Task: estimate the DFT (r2SCAN) result for FeCo15Ni4 (P4/mmm).
Answer: ΔHf 0.0 eV atom⁻¹

Task: estimate the DFT (r2SCAN) result for Ba3GaAlSn2 (No. 44).
Answer: ΔHf -0.7 eV atom⁻¹

Q: What does DFT (LDA) give for CuC4N6 (No. 136) (remark: doubtful: it includes the strain energy of another functional's geometry)?
A: The ΔHf is 0.4 eV atom⁻¹.

Task: estimate the PBEsol+D3(BJ) result for C6Cl4S4 (P21/c) (remark: doubtful: it includes the strain energy of another functional's geometry).
Answer: ΔHf 0.1 eV atom⁻¹

Task: estimate the rSCAN result for W3Se2Te4 (P-6m2) (remark: doubtful: it includes the strain energy of another functional's geometry).
Answer: ΔHf -0.2 eV atom⁻¹

Q: What does WC give for Rb2KAu3Bi2 (No. 166) (remark: doubtful: it includes the strain energy of another functional's geometry)?
A: The ΔHf is -0.3 eV atom⁻¹.

Q: What does hybrid DFT (HSE06) give for Sc3FeIn (No. 221) (remark: doubtful: it includes the strain energy of another functional's geometry)?
A: The ΔHf is 0.1 eV atom⁻¹.

Task: estimate the DFT (r2SCAN) result for Ta2WMoN4 (P3m1).
Answer: ΔHf -0.8 eV atom⁻¹

Task: estimate the r2SCAN+D3(BJ) result for Li2BiSbS2Cl4 (Amm2).
Answer: ΔHf -1.3 eV atom⁻¹

Task: estimate the DFT-PBEsol result for ordered Hf0.75Zr0.25O2 (No. 166).
Answer: ΔHf -3.6 eV atom⁻¹

Task: estimate the r2SCAN+D3(BJ) result for Al4S3Se2Te (Cm) (remark: doubtful: it includes the strain energy of another functional's geometry).
Answer: ΔHf -0.9 eV atom⁻¹

Q: What does DFT-PBEsol give for Ti3Cu4 (No. 139)?
A: The ΔHf is -0.1 eV atom⁻¹.
Experiment gives it a formation enthalpy of -68 kJ/mol, or -0.1 eV/atom (calorimetry).

Q: What does r2SCAN+SOC give for Ta2TiMo9 (No. 71) (remark: doubtful: it includes the strain energy of another functional's geometry)?
A: The ΔHf is -0.1 eV atom⁻¹.

Q: What does DFT (r2SCAN) give for Rb4ZrTiAs4 (I222)?
A: The ΔHf is -0.8 eV atom⁻¹.

Q: What does DFT-PBEsol give for Mg3RuPd2Sn3 (No. 189)?
A: The ΔHf is -0.5 eV atom⁻¹.

Task: estimate the DFT-PBEsol result for cesium tetrafluoromanganate(II) (No. 69).
Answer: ΔHf -2.6 eV atom⁻¹